Computed values

Experimentally, Cd0.25Zn0.75S (alloy, P63mc) has a band gap of 3.2 eV (film, optical absorption). Calculations on tetragonal ordered Cd0.25Zn0.75S in I-42m, #121 with HSE06+D3 yield a calculated min. direct gap of 3.04 eV, a calculated electronic band gap E_g with SOC included of 3.01 eV, a calculated density of 4.44 g/cm3 and an E_hull (compound itself excluded from the hull) of 9 meV per atom.
Calculations on CuCd2(PO4)2 in P21/c with r²SCAN+U yield a calculated band gap E_g of 2.48 eV.
Calculations on the orthorhombic Fe5 Ge1 Ni6 (100) surface in Immm, #71 with r2SCAN yield a surface formation energy of 2.28 J/m².
With r2SCAN, we obtain for the (520) surface of CaPtSi in P213 an E_vac − E_F of 3.79 eV.
Calculations on Cr3AlC2 MAX phase in P63/mmc with PBEsol yield an E_f of -0.13 eV atom⁻¹.
Calculations on tetragonal Au2 Se2 Sr1 in I4_1/amd, #141 with r2SCAN yield a bulk modulus of 36 GPa.
Calculations on the tetragonal Al4 Rh1 Si2 Sr1 (103) surface in P4/mmm, #123 with r2SCAN yield a surface formation energy of 1.10 J/m².
Calculations on orthorhombic Ba2 Mg1 Te3 in Pnma, #62 with DD-RSH-CAM with spin-orbit coupling yield a calculated band gap E_g of 2.38 eV.
Calculations on hexagonal Al1 C2 Ge1 V4 in P-6m2, #187 with r2SCAN yield a calculated density of 5.77 g/cm3, an E_hull (compound itself excluded from the hull) of 4 meV per atom, an E_coh of 5.73 eV atom⁻¹ and a total DOS at the Fermi energy of 0.42 per eV per atom.
With r2SCAN, we obtain for a neutral Ir vacancy defect in orthorhombic Ir2 Mo1 in Cmcm, #63 (Ir-rich) an E_form of 2.70 eV.
Calculations on the orthorhombic Ag1 Al1 Mg1 (110) surface in Amm2, #38 with r2SCAN yield a surface formation energy of 0.98 J/m².
With r2SCAN, we obtain for the tetragonal Cr1 Pd5 Pt1 Te2 (001) surface in I4mm, #107 (remark: on the PtTe side of (001), with the saddle 0.17 eV below the gas) an E_a(H2S(g) dissociative adsorption, r2SCAN) of 0.00 eV.